According to r²SCAN+rVV10, V5K3O14 (P31m) has a volume of 14 Å³/atom. Measurements on it find a volume of 14.72 Å³/atom (100 K, diffraction).

At the r²SCAN+DMFT at 600 K with J = 0.5 eV and a fixed double counting level, GaCo4Mn3 (I4/mmm) (j: 0.5, double counting: fixed, bands: r2scan, kelvin: 600) shows a resistivity's change with a tenth of the assumed scattering rate of 12 %, a paramagnet's power factor at 600 K by DMFT of 1.6 μW/(cm K²) and a paramagnet's electronic thermal conductivity at 600 K by DMFT of 14.7 W/(m K).

According to r²SCANh, ZnLuRbSe3 (Cmcm) has a net magnetic moment of 0.0 μB/atom.

According to r²SCAN, static, by perturbation theory, GaIn7P8 (F-43m) has a largest static d for like polarisations of 78.60 pm/V and a powder-averaged static d of 57.53 pm/V.

According to r²SCAN+U+rVV10, TmFeO3 (Pnma) has a shear modulus of 96 GPa and a Young's modulus of 249 GPa.

At the r²SCAN level, ZrAu3 (Pmmn) shows a bulk modulus of 159 GPa.

According to r²SCAN+U, Cu2Sr5O8 (I4/mmm) has a lattice thermal conductivity along a at 300 K by the Boltzmann equation in r2SCAN+U of 4.52 W/(m K), a lattice thermal conductivity along b at 300 K by the Boltzmann equation in r2SCAN+U of 4.52 W/(m K), a lattice thermal conductivity along c at 300 K by the Boltzmann equation in r2SCAN+U of 5.40 W/(m K), a lattice thermal conductivity in its best direction at 300 K by the Boltzmann equation in r2SCAN+U of 5.40 W/(m K), a free path beyond which half of the heat is carried at 300 K by the Boltzmann equation in r2SCAN+U of 21.3 nm and a mean lattice thermal conductivity with one isotope of each element at 300 K by the Boltzmann equation in r2SCAN+U of 4.83 W/(m K).

According to r²SCAN, In3AgZr4(100) surface (I4/mmm) has a work function of 3.9 eV.